Simulation summary

Compound & Symmetry & System & Theory & Average volume per atom [Å³ per atom] & lab value \\
\hline
trigonal GeLiSbTe$_3$ & P3m1, #156 & - & r2SCAN+rVV10 & 27.8 & - \\
rhombohedral O$_{15}$Sc$_{16}$ & R-3m, #166 & - & r2SCAN+rVV10 & 11.3 & - \\
trigonal NiTi$_{36}$ & P-3m1, #164 & non-spin-polarized & DFT-r2SCAN & 17.2 & - \\
cubic Cu$_7$F$_{48}$Sb$_8$Tl & Fm-3m, #225 & - & DFT-r2SCAN & 17.4 & - \\
BaSnSb2 & P4/nmm & - & DFT-r2SCAN & 35.8 & - \\
monoclinic Cr$_2$MnSe$_4$ & C2/m, #12 & - & r2SCAN+rVV10 & 19.9 & - \\
orthorhombic CaMgPd & Pnma, #62 & - & DFT-r2SCAN & 22.3 & - \\
orthorhombic CdCsSe$_3$Sm & Cmcm, #63 & - & r2SCAN+rVV10 & 31.9 & volume = 31.66 Å³/atom (153 K, diffraction) \\
hexagonal Au$_2$CaPd$_3$ & P6/mmm, #191 & - & DFT-r2SCAN & 18.9 & - \\
La3SnSi & I4/mcm & - & r2SCAN+rVV10 & 30.1 & - \\
orthorhombic O$_7$SbY$_3$ & Cmcm, #63 & - & DFT-r2SCAN & 13.2 & - \\
Ca7AgPd8Te8O48 & P-1 & - & r2SCANh & 12.7 & - \\
monoclinic In$_3$MgPd & C2/m, #12 & - & r2SCAN+rVV10 & 22.3 & - \\
GaAlAsP & R3m & - & r2SCANh & 21.5 & - \\
tetragonal As$_4$MgSi$_2$Zn & I-4, #82 & - & r2SCAN+rVV10 & 22.2 & - \\
tetragonal Cl$_{12}$Rb$_4$SbTl & I4$_1$/amd, #141 & non-spin-polarized & r2SCAN+rVV10 & 28.5 & - \\
2H-copper scandium oxide & P6$_3$/mmc, #194 & - & DFT-PBEsol & 12.5 & volume = 12.77 Å³/atom (50 K, diffraction) \\
tetragonal Ge$_2$HfO$_6$ & P4$_2$/mnm, #136 & - & DFT-HSE06 & 10.4 & - \\
PrAuSb2 & P4/nmm & - & r2SCAN+rVV10 & 25.5 & - \\
monoclinic Er$_2$Ga$_3$Pd & Cm, #8 & - & DFT-r2SCAN & 19.3 & - \\
tetragonal Bi$_2$K$_2$SSc$_2$ & I4/mmm, #139 & - & r2SCAN+rVV10 & 30.9 & - \\
rhombohedral Ni$_9$ScU$_2$ & R3m, #160 & - & DFT-r2SCAN & 13.5 & - \\
LiNbO3-type magnesium metastannate & - & - & r2SCAN+rVV10 & 11.0 & - \\
monoclinic bismuth orthoborate & P2$_1$/c, #14 & - & HSE06+D3 & 12.8 & volume = 13.07 Å³/atom (diffraction) \\